With r²SCAN, we obtain for half-Heusler YNiBi (F-43m) a cell volume per atom of 22.4 Å3/atom. Calculations on Zr2Hf2S7Se (Cm) (at 4 gigapascals) with r²SCAN yield a cell volume per atom of 22.0 Å3/atom. With HSE, we obtain for Na2BePbP2 (P3m1) (-2% equibiaxial strain in (0001)) a cell volume per atom of 21.2 Å3/atom. Calculations on MnP-type tungsten monophosphide with r²SCAN yield a cell volume per atom of 14.5 Å3/atom. In the lab, it shows a volume of 14.39 Å³/atom (diffraction). Calculations on SrLaPSe (R3m) with r²SCAN yield a cell volume per atom of 29.6 Å3/atom. With rev-vdW-DF2, we obtain for VOBr3 (Aem2) a cell volume per atom of 30.9 Å3/atom. Calculations on europium(III) oxybromide (EuOBr) (R-3m) with SevenNet-l3i5 (machine-learned potential) yield a cell volume per atom of 24.8 Å3/atom. As measured, EuOBr (P4/nmm) has a volume of 20.57 Å³/atom (diffraction). Calculations on AgAuAl (Amm2) with PET-OMat-S (machine-learned potential) yield a cell volume per atom of 16.8 Å3/atom. With r²SCAN, we obtain for TaNi2Al5 (I4/mmm) a cell volume per atom of 13.7 Å3/atom. With GGA-PBEsol, we obtain for titania (TiO2) (P6_3/mmc) a cell volume per atom of 24.2 Å3/atom. Experimentally, TiO2 (P42/mnm) has a volume of 10.39 Å³/atom (diffraction). Calculations on CB4Cl6O (R3m) with rev-vdW-DF2 yield a cell volume per atom of 21.0 Å3/atom. Experiment gives CB4Cl6O (R3m) a volume of 22.69 Å³/atom (292 K, diffraction). Calculations on C24H12Cl4N4O2S8 (P-1) (at 6 GPa) with rVV10 yield a cell volume per atom of 10.6 Å3/atom. In the lab, C24H12Cl4N4O2S8 (P-1) at ambient pressure shows a volume of 13.26 Å³/atom (293 K, diffraction). With BEEF-vdW, we obtain for NbMoCo10 (R-3) a cell volume per atom of 11.8 Å3/atom. Calculations on Ge7Se6Te (C2/m) (at 3 GPa) with GGA-PBEsol yield a cell volume per atom of 21.2 Å3/atom. With GGA-PBEsol, we obtain for Tl2Cu2ZrSe4 (C2/m) (-1% equibiaxial strain in (001)) a cell volume per atom of 22.2 Å3/atom. Calculations on Co3CuSn4 (P3m1) with rVV10 (remark: doubtful: it relaxed to a cell whose proportions differ from the given one's by over 8%) yield a cell volume per atom of 20.3 Å3/atom. Calculations on Cr2WCo5 (Cmmm) with SOGGA yield a cell volume per atom of 10.8 Å3/atom. Calculations on V2CrRh5 (Amm2) (Amm2-type order, 100% pairs of dissimilar atoms) with GGA-PBEsol (remark: not the ground state) yield a cell volume per atom of 13.1 Å3/atom. Calculations on FeCu12In3 (P4/mmm) (+3% [100] uniaxial strain) with SevenNet-l3i5 (machine-learned potential) yield a cell volume per atom of 13.9 Å3/atom. With r²SCAN+D3(BJ), we obtain for TaPCl (Cm) (-2% equibiaxial strain in (001)) a cell volume per atom of 18.6 Å3/atom. With rVV10, we obtain for C2N4O4S3 (C2/c) a cell volume per atom of 14.8 Å3/atom. Measurements on C2N4O4S3 (C2/c) find a volume of 15.61 Å³/atom (293 K, diffraction). Calculations on Ga4AlAs3Sb2 (Imm2) (at 0.5 gigapascals) with HSE yield a cell volume per atom of 25.0 Å3/atom. Calculations on Ga2Al4N3P3 (P3m1) with GAM yield a cell volume per atom of 15.5 Å3/atom. With SevenNet-l3i5 (machine-learned potential), we obtain for WIrCoCu (F-43m) (at 6 gigapascals) a cell volume per atom of 13.3 Å3/atom. Calculations on Ni5Al4Ge (P4/mmm) with HSE yield a cell volume per atom of 11.8 Å3/atom. Calculations on ZrMn2Zn3 (P4/mmm) (-1% equibiaxial strain in (001)) with GGA-PBEsol yield a cell volume per atom of 14.6 Å3/atom. Calculations on β-molybdenum digermanide with GGA-PBEsol yield a cell volume per atom of 14.8 Å3/atom. When MoGe2 (Pnma) is measured, the volume is 15.65 Å³/atom (diffraction). Calculations on kesterite copper zinc tin sulfide (at 16 gigapascals) with GGA-PBEsol yield a cell volume per atom of 16.9 Å3/atom. Experimentally, Cu2ZnSnS4 (I-4) at ambient pressure has a volume of 20.02 Å³/atom (293 K, diffraction). Calculations on Cu5Hg (Cmmm) with r²SCAN yield a cell volume per atom of 13.0 Å3/atom. With r²SCAN, we obtain for Zn2SiS4 (I-42d) a cell volume per atom of 20.1 Å3/atom. Calculations on Sr2AuAl (Amm2) with HSEsol yield a cell volume per atom of 31.2 Å3/atom. With MACE-MPA-0 (machine-learned potential), we obtain for AlGa (R-3m) (-1.5% equibiaxial strain in (0001)) a cell volume per atom of 17.1 Å3/atom.